Calculated properties

formula	symmetry	system	method	remark	result	experiment
SrMgPdSi2	I-4m2	-	r2SCAN	-	ΔE_f -0.58 eV atom⁻¹	-
RbN3	I4/mcm	on the lattice of KN3	HSE06	-	calculated minimum direct band gap 5.610 eV	-
Ba2ZnF6	P-3m1	-	SevenNet-0 (machine-learned potential)	-	cell volume per atom 15.3 Å³ per atom	-
zinc-blende InSb	-	+1% uniaxial strain along [110]	PBEsol	-	cell volume per atom 34.8 Å³ per atom	unstrained InSb (F-43m): volume = 33.98 Å³/atom (diffraction)
InGaAl2N4	I-42m	-2.4% biaxial strain in the (001) plane	PET-OMat-S (machine-learned potential)	without LO-TO splitting	maximum zone-center phonon frequency (no LO-TO splitting) 670 1/cm	-
Nb2MoZn	P4/mmm	-	PET-OMat-S (machine-learned potential)	-	cell volume per atom 16.7 Å³ per atom	-
LuZnNO	P4/mmm	-	PET-OMat-S (machine-learned potential)	-	second-order elastic constant C44 113.5 GPa; Voigt-Reuss-Hill Poisson ratio ν_VRH 0.224; longitudinal wave velocity of the polycrystalline aggregate 5.739 km s⁻¹; transverse acoustic velocity v_T in polycrystalline form 3.423 km s⁻¹; Debye temperature Θ_D from the average sound velocity 491.1 K	-
ZnGa4P4S	R3m	+1% biaxial strain in the (11-20) plane	r2SCAN	-	length of lattice vector a 3.872 angstrom; unit-cell parameter c 47.66 angstrom; ρ_calc 4.059 g/cc; average nearest-neighbor distance ⟨d_NN⟩ 2.347 angstrom; minimum first-shell distance around S 2.330 angstrom; distance from S to its farthest first-shell neighbor 2.409 angstrom	-